DFT results

ordered AlP0.75As0.25 in P-4m2, +2% (001) biaxial strain, out-of-plane dimension fixed
functional: HSE06
remark: without LO-TO splitting
maximum zone-center phonon frequency (no LO-TO splitting): 452 cm⁻¹

AgTlTe in Pnma, (001) in-plane biaxial strain of -0.8%
functional: PBEsol
remark: without LO-TO splitting
maximum zone-center phonon frequency (no LO-TO splitting): 142 cm⁻¹

YAlCO in P6_3mc
functional: r2SCAN
remark: without LO-TO splitting
maximum zone-center phonon frequency (no LO-TO splitting): 797 cm⁻¹

CoGe2 in Fm-3m
functional: HISS
remark: without LO-TO splitting
maximum zone-center phonon frequency (no LO-TO splitting): 249 cm⁻¹

In8NP7 in P-4m2
functional: PBEsol
remark: without LO-TO splitting
maximum zone-center phonon frequency (no LO-TO splitting): 449 cm⁻¹

InB3Sb2As2 in R3m
functional: PBEsol
remark: without LO-TO splitting
maximum zone-center phonon frequency (no LO-TO splitting): 621 cm⁻¹

Cs3SO4H in P-43m
functional: AM05
remark: without LO-TO splitting
maximum zone-center phonon frequency (no LO-TO splitting): 1034 cm⁻¹

CsCl-type LiPd in Pm-3m, (111) in-plane biaxial strain of +1%
functional: PBEsol
remark: without LO-TO splitting
maximum zone-center phonon frequency (no LO-TO splitting): 402 cm⁻¹

SnCd2Te3 in Pmn21
functional: PBEsol
remark: without LO-TO splitting
maximum zone-center phonon frequency (no LO-TO splitting): 162 cm⁻¹

BiSbTe5 in Cm, -3% uniaxial strain along [010]
functional: rVV10
remark: without LO-TO splitting
maximum zone-center phonon frequency (no LO-TO splitting): 163 cm⁻¹

V3Se2 in I4/mmm, lattice parameters set to V3Te2 values
functional: rVV10
remark: without LO-TO splitting
maximum zone-center phonon frequency (no LO-TO splitting): 344 cm⁻¹

WCu2 in I4/mmm
functional: PET-OMat-S (machine-learned potential)
remark: without LO-TO splitting
maximum zone-center phonon frequency (no LO-TO splitting): 225 cm⁻¹

Cd2MgTe3 in Imm2
functional: PBEsol
remark: without LO-TO splitting
maximum zone-center phonon frequency (no LO-TO splitting): 248 cm⁻¹

NaCl-type indium monophosphide, ε_[111] = -0.75%, uniaxial
functional: GFN1-xTB (tight binding)
remark: without LO-TO splitting
maximum zone-center phonon frequency (no LO-TO splitting): 239 cm⁻¹
experiment: unstrained InP (zinc blende, F-43m): highest zone-centre phonon 302 cm⁻¹ (confocal micro-Raman)

MoPd3 in I4/mmm
functional: PBEsol
remark: without LO-TO splitting
maximum zone-center phonon frequency (no LO-TO splitting): 226 cm⁻¹

chalcopyrite magnesium germanium diphosphide, at 1.5 gigapascals
functional: Hartree-Fock+SOC
remark: without LO-TO splitting
maximum zone-center phonon frequency (no LO-TO splitting): 426 cm⁻¹